We ran MACE-MPA-0 (machine-learned potential) on InBN2 (space group P3m1) (remark: without LO-TO splitting) and found that its maximum zone-center phonon frequency (no LO-TO splitting) is 1187 cm⁻¹.
We ran CHGNet 0.3.0 (machine-learned potential) on ordered Si₀.₅Sn₀.₅ (space group P6₃mc) (+1% (0001) biaxial strain, out-of-plane dimension fixed) (remark: without LO-TO splitting) and found that its maximum zone-center phonon frequency (no LO-TO splitting) is 303 cm⁻¹.
When ordered Ga₀.₅Al₀.₅P₀.₅Sb₀.₅ (space group Pmm2) is calculated with DFT (LDA) (remark: without LO-TO splitting), the maximum zone-center phonon frequency (no LO-TO splitting) is 405 cm⁻¹.
We ran SevenNet-l3i5 (machine-learned potential) on CoAg2NiAl4 (space group I4mm) (remark: without LO-TO splitting) and found that its maximum zone-center phonon frequency (no LO-TO splitting) is 300 cm⁻¹.
We ran DFT (LDA) on ordered HgSe₀.₅S₀.₅ (space group P4̄m2) (remark: without LO-TO splitting) and found that its maximum zone-center phonon frequency (no LO-TO splitting) is 237 cm⁻¹.
When Ge₂Sn₄S₃Se₃ (space group P2/m) is calculated with MACE-MPA-0 (machine-learned potential) (remark: without LO-TO splitting), the maximum zone-center phonon frequency (no LO-TO splitting) is 204 cm⁻¹.
When ordered AlP₀.₅As₀.₅ (space group R3m) (at the lattice parameters of Ga₂PAs) is calculated with MACE-MPA-0 (machine-learned potential) (remark: without LO-TO splitting), the maximum zone-center phonon frequency (no LO-TO splitting) is 390 cm⁻¹.
When filled skutterudite Ru₄LaAs₁₂ (space group Im3̄) is calculated with DFT-PBE (remark: without LO-TO splitting), the maximum zone-center phonon frequency (no LO-TO splitting) is 258 cm⁻¹.
When WS2 (space group P63/mmc) (+2.4% biaxial strain in the (0001) plane, other dimensions held) is calculated with PET-MAD-S 1.6+D3(BJ) (machine-learned potential) (remark: without LO-TO splitting), the maximum zone-center phonon frequency (no LO-TO splitting) is 422 cm⁻¹. In experiments on WS2 (P63/mmc), the highest zone-centre phonon is 438 cm⁻¹ (at 300 K, by infrared reflectance, on a pressed pellet).
When MoTa₃ (space group P4/mmm) is calculated with EAM (force field) (remark: without LO-TO splitting), the maximum zone-center phonon frequency (no LO-TO splitting) is 200 cm⁻¹.
When Al₂BaB₂O₇ (space group R32) ((0001) plane strained biaxially by -1.5%) is calculated with DFT-PBEsol (remark: without LO-TO splitting), the maximum zone-center phonon frequency (no LO-TO splitting) is 1289 cm⁻¹.
When Cu₇InO₄ (space group C2/m) ((001) plane strained biaxially by -1%) is calculated with DFT-r2SCAN (remark: without LO-TO splitting), the maximum zone-center phonon frequency (no LO-TO splitting) is 661 cm⁻¹.
When MoWB (space group P3m1) is calculated with PET-OMat-S (machine-learned potential) (remark: without LO-TO splitting), the maximum zone-center phonon frequency (no LO-TO splitting) is 680 cm⁻¹.
When CrBr₂ (space group C2/m) (under 6 GPa) is calculated with r2SCAN+rVV10 (remark: not the ground state; without LO-TO splitting), the maximum zone-center phonon frequency (no LO-TO splitting) is 287 cm⁻¹.
When CsCl-type PtSc is calculated with DFT-r2SCAN (remark: without LO-TO splitting), the maximum zone-center phonon frequency (no LO-TO splitting) is 163 cm⁻¹.
We ran PET-OMat-S (machine-learned potential) on MoMnH (space group P3m1) (remark: without LO-TO splitting) and found that its maximum zone-center phonon frequency (no LO-TO splitting) is 924 cm⁻¹.
We ran PET-OMat-S (machine-learned potential) on ThSb₂ (space group P4/nmm) (+1.5% (110) biaxial strain, out-of-plane dimension fixed) (remark: without LO-TO splitting) and found that its maximum zone-center phonon frequency (no LO-TO splitting) is 132 cm⁻¹.
When Ca₆N₂PSb (space group P4/mmm) is calculated with DFT-PBEsol (remark: without LO-TO splitting), the maximum zone-center phonon frequency (no LO-TO splitting) is 493 cm⁻¹.
When SiGe₂C (space group P6̄m2) is calculated with DFT-PBE (remark: doubtful: differences from other cells or methods may come from unequal k-meshes, smearings or other settings; without LO-TO splitting), the maximum zone-center phonon frequency (no LO-TO splitting) is 814 cm⁻¹.
When AuHf₂ (space group I4/mmm) is calculated with revPBE (remark: without LO-TO splitting), the maximum zone-center phonon frequency (no LO-TO splitting) is 165 cm⁻¹.
We ran DFT-PBEsol on WNbSi (space group P6̄2m) (remark: without LO-TO splitting) and found that its maximum zone-center phonon frequency (no LO-TO splitting) is 487 cm⁻¹.
When InKF₄ (space group I4̄m2) is calculated with DFT-PBE (remark: without LO-TO splitting), the maximum zone-center phonon frequency (no LO-TO splitting) is 501 cm⁻¹.
When TaZr (space group Cmmm) is calculated with EAM (force field) (remark: without LO-TO splitting), the maximum zone-center phonon frequency (no LO-TO splitting) is 195 cm⁻¹.
When BiSbSe3 (space group R3m) is calculated with SevenNet-l3i5+D3(BJ) (machine-learned potential) (remark: without LO-TO splitting), the maximum zone-center phonon frequency (no LO-TO splitting) is 189 cm⁻¹.